Calculated properties

## Ti4RuPd (P4/mmm), (110) surface, 6.5 Å film
r2SCAN results
density of states within about 0.2 eV of the Fermi level: 1.278 states/eV per atom

## ordered In0.5Ga0.5P0.75As0.25 (Pm, #6), neutral In-on-Ga antisite (In_Ga) (site 2 of 4), 32-atom host supercell
PBEsol results
theoretical widest gap near the Fermi level: 0.446 eV
theoretical gap between filled and empty levels: 0.446 eV

## Cu5In(100) surface (Cmmm, #65), film thickness 5.7 Å
r2SCAN results
surface energy: 1.37 J/m2

## ordered Mg0.5Hg0.5S(110) surface (Pmc21, #26), film thickness 10.6 Å
PBEsol+D3 results
ionization energy: 6.14 eV

## AuPd4(001) surface (Immm, #71), film thickness 6.9 Å
optPBE-vdW results
density of states within about 0.2 eV of the Fermi level: 2.013 states/eV per atom

## InNSc2 (Cmcm, #63)
HSE06 results
density of states within about 0.2 eV of the Fermi level: 0.534 states/eV per atom

## ordered Mg0.5Cd0.25Hg0.25Se(010) surface (Cm, #8), film thickness 6.4 Å
PBEsol results
electron affinity: 3.99 eV

## Nb5Te4 (I4/m, #87)
HSE06 results
formation energy: -0.52 eV/atom

## Ir4Mg3Zr (P4/mmm, #123), neutral Mg-on-Ir antisite (Mg_Ir), 32-atom host supercell
r2SCAN results
remark: doubtful: the result may have an error that comes from the set-up or the analysis
mean outward shift of the defect site's first shell of neighbours: 0.027 Å

## HgP2 (P63/mmc, #194), Hg-site Ag (Ag_Hg), 25% Ag substitution
r2SCAN results
remark: doubtful
theoretical gap between filled and empty levels: 0.000 eV

## ordered Cd0.5Hg0.5S0.75Te0.25 (Pm, #6)
PBEsol results
theoretical gap between filled and empty levels: 0.000 eV

## Co4IrRu2(11-20) surface (R3m, #160), film thickness 3.9 Å
r2SCAN results
net magnetic moment: 1.40 μB/atom

## CoC4N2H8O4 (C2/m, #12), 2D sheet, 1-layer
r2SCAN+rVV10 results
net magnetic moment: 0.16 μB/atom

## Co2NiSi5V (P3m1, #156)
SevenNet-0 (machine-learned potential) results
shear modulus (Hill average): 20.89 GPa
Young's modulus (Hill average): 60.44 GPa
elastic constant C11: 230.5 GPa
elastic constant C12: 171.1 GPa
elastic constant C13: 160.9 GPa
elastic constant C33: 261.2 GPa

## SiTi(100) surface (Cmmm, #65), film thickness 12.6 Å
HSEsol results
theoretical band gap: 0.00 eV
measured: bulk SiTi (Pnma): band gap 0 eV (metallic, no gap)

## L12 MnNi3, Mn-site Ti (Ti_Mn), sublattice concentration 1/8
r2SCAN+rVV10 results
remark: doubtful: it includes the strain energy of another functional's geometry
substitution energy: -0.76 eV

## hexagonal perovskite Ba5Nb4O15, Nb-site vanadium (6-fold site), sublattice concentration 1/4
r2SCAN results
theoretical widest gap near the Fermi level: 2.168 eV
theoretical gap between filled and empty levels: 2.168 eV
measured: undoped Ba5Nb4O15 (P-3m1): band gap 3.91 eV (powder, diffuse reflectance onset)

## S3Sr2Zn (Pnma, #62), S-site P (P_S) (site 2 of 3), sublattice concentration 1/24
PBEsol results
substitution energy: 3.08 eV

## ε-FeSi (P213), Mo substituting for Si, 1 in 16
MS0 results
net spin moment of the cell: 14 μB
largest spin moment on one atom: 1.460 μB

## Ge2STe (P21/m), (110) surface, 6.6 Å film
r2SCAN results
electron affinity: 3.90 eV

## ordered In0.75Ga0.25Se0.75S0.25 (Pm, #6), 2D sheet, 1-layer
r2SCAN+D3(BJ) results
formation energy: -0.63 eV/atom

## Cd2MgS3, film, in (10-10) orientation,, approx. thickness: 10 Å, orientation: {211} (parent cubic basis), substitution: Mn for outermost Cd
LDA results
theoretical band gap: 0.24 eV

## F6GaNiTl (P312, #149)
WC results
largest spin moment on one atom: 1.693 μB

## Ca2PbBr6, neutral Pb-on-Ca antisite in a sheet, 27-atom cell
LDA results
ionization energy: 7.27 eV